Computed values

[LAK] Si₄C₃Ge (P-43m), 1.5 GPa: cell volume per atom = 12.8 Å3/atom
[PBEsol] Ga2AlPN2 (Imm2) (remark: without LO-TO splitting): ω_max(Γ) = 605 cm-1
[vdW-DF-cx] TiNiGa (P-62m): DOS near EF (about ±0.2 eV) = 0.666 states/eV per atom
[r2SCAN+D3(BJ)] HfSn₄S₆Se₄ (P3m1): lowest ω_opt(Γ) (< 0 if imaginary) = 12.93 cm-1
[HSEsol] TaVWRu (P4mm): cell volume per atom = 14.7 Å3/atom
[CAM-B3LYP] AcAgOTe (P4/nmm) (remark: without LO-TO splitting): ω_max(Γ) = 408 cm-1
[rev-vdW-DF2] alpha-ZrNCl (Pmmn): cell volume per atom = 19.7 Å3/atom; vs experimental value: ZrNCl (R-3m): volume = 17.29 Å³/atom (diffraction)
[PBEsol] YInSbAsO8 (I-4m2): B0 = 140 GPa
[HSE06] Al₂CTe (I-42d): calculated E_gap = 1.41 eV
[HSE06] NbRu₂Cu (Fm-3m): cell volume per atom = 14.0 Å3/atom
[r²SCAN] MgSn₄Se₅ (R-3m), +0.5% equibiaxial strain in (0001): DOS near EF (about ±0.2 eV) = 0.018 states/eV per atom, energy difference ΔE with respect to the unstrained lattice = 0.325 meV per atom, mean biaxial stress (tension positive) = 0.411 GPa
[HSE06] BaGa₂Te₄ (Cccm), constrained to the SrGa₂Te₄ lattice: mean nearest-neighbour distance = 2.745 Å, average distance from the Ba site to its 8 nearest neighbors = 3.515 Å